O3-NaRhO2 (space group R-3m), +1.5% biaxial strain in the (0001) plane, other dimensions held by HSE -> theoretical band gap 3.11 eV [experiment: unstrained NaRhO2 (R-3m): band gap = 1.8 eV (298 K, UV-vis diffuse reflectance)]
tetragonal ordered Mg0.5Zn0.5O (space group #123), under biaxial strain of -1.5% in the (001) plane by GW (G0W0@PBE) -> theoretical band gap 3.33 eV [experiment: Mg0.5Zn0.5O (alloy): band gap = 4.5 eV (film, metastable solid solution)]
ScNbO4 (space group P-4m2) by PBE0 -> theoretical band gap 4.01 eV [experiment: ScNbO4 (monoclinic wolframite-type, P2/c): band gap = 4.8 eV (powder, UV-vis diffuse reflectance)]
hexagonal trisodium bismuthide (space group #194) by PBE0 -> theoretical band gap 0.85 eV [experiment: Na3Bi (P63/mmc): band gap = 0.3 eV (film, 2 layers, 5 K, scanning tunnelling spectroscopy)]
Zn2BiNbN4 (space group Pm), +1.5% biaxial strain in the (010) plane by GGA-PBEsol -> theoretical band gap 0.83 eV
Ga2AlN3 (space group P63mc) by optB88-vdW -> theoretical band gap 2.34 eV [experiment: Ga2AlN3 (alloy, P63mc): band gap = 4.09 eV (film, photoluminescence peak)]
Hg2GeSe4 (space group Fmm2) by r²SCAN -> theoretical band gap 0.89 eV [experiment: Hg2GeSe4 (I-4): optical gap = 1.17 eV (at an unstated temperature, by diffuse reflectance)]
Zn2GaIn3O8 (space group R-3m), +1.2% biaxial strain in the (0001) plane by HSE06@PBE -> theoretical band gap 2.89 eV
hexagonal barium zirconium trisilicate (space group #188) by HSEsol -> theoretical band gap 6.30 eV
CuCrO2 (space group C2/m), +0.5% biaxial strain in the (001) plane by PW91 -> theoretical band gap 1.39 eV [experiment: unstrained CuCrO2 (R-3m): band gap = 3.2 eV]
cubic InAu3 (space group #225) by DFT-LDA -> theoretical band gap 0.00 eV
calcite-type indium(III) borate by HSE06@PBE -> theoretical band gap 4.62 eV [experiment: band gap = 5.4 eV (powder)]
rhombohedral Al5N2PAs2 (space group #160), ε_[0001] = -2.4%, uniaxial by revPBE+D3(BJ) -> theoretical band gap 0.00 eV
cubic germanium (space group #206), under biaxial strain of -1.5% in the (110) plane by GFN1-xTB (tight binding) -> theoretical band gap 0.00 eV
orthorhombic ordered Co2Hf0.5Zr0.5Si2 (space group #65), ε_[010] = -3%, uniaxial by r²SCAN -> theoretical band gap 0.00 eV
trigonal ordered ZnS0.75Se0.25 (space group #156), +2% [0001] uniaxial strain, lateral dimensions fixed by HSE06@PBE -> theoretical band gap 2.74 eV
ZrCl4 (space group P2/c), +2.4% uniaxial strain along [100], other dimensions held by HSE06@PBE -> theoretical band gap 5.21 eV
low quartz (silicon(IV) oxide) by DFT-LDA -> theoretical band gap 5.76 eV [experiment: band gap = 9.0 eV (quartz, approximate)]
rhombohedral ordered Sn0.25Si0.75 (space group #160), +3% [0001] uniaxial strain, lateral dimensions fixed by SCAN -> theoretical band gap 0.22 eV
monoclinic disodium carbonate, under biaxial strain of +3% in the (010) plane by GGA-PBE -> theoretical band gap 3.62 eV
Mg2C2O3S3 (space group C2) by r²SCAN -> theoretical band gap 2.84 eV
orthorhombic Hf2ZrC3 (space group #63), under biaxial strain of -0.8% in the (001) plane by DFT-LDA -> theoretical band gap 0.00 eV
cubic PbBrI (space group #216), under 4 GPa pressure by PBE0 -> theoretical band gap 3.55 eV
cubic Ca3Ga (space group #225) by GGA-PBEsol -> theoretical band gap 0.00 eV
orthorhombic disilver sulfide (space group #63), under biaxial strain of -1.2% in the (100) plane by PBE0 -> theoretical band gap 2.28 eV [experiment: unstrained Ag2S (P21/c): band gap = 1.14 eV]
trigonal Ge2SbAlSe5 (space group #156), under 1 GPa pressure by HSEsol -> theoretical band gap 0.50 eV
BaSr2O3 (space group P-3m1), -1% uniaxial strain along [0001] by GGA-PBEsol -> theoretical band gap 2.64 eV
tetragonal ordered Hf0.75Zr0.25O2 (space group #111) by revPBE -> theoretical band gap 4.48 eV
GeZrO4 (space group Pc) by RPBE -> theoretical band gap 3.68 eV
monoclinic SiGeP2O (space group #4) by HSE06@PBE -> theoretical band gap 1.96 eV
In2GaAlSb4 (space group P3m1), -1.2% biaxial strain in the (0001) plane by GGA-PBEsol -> theoretical band gap 0.00 eV
monoclinic ordered Mg0.25Zn0.75O (space group #9) by LAK -> theoretical band gap 1.96 eV [experiment: Mg0.25Zn0.75O (alloy, P63mc): band gap = 3.83 eV (film, optical absorption)]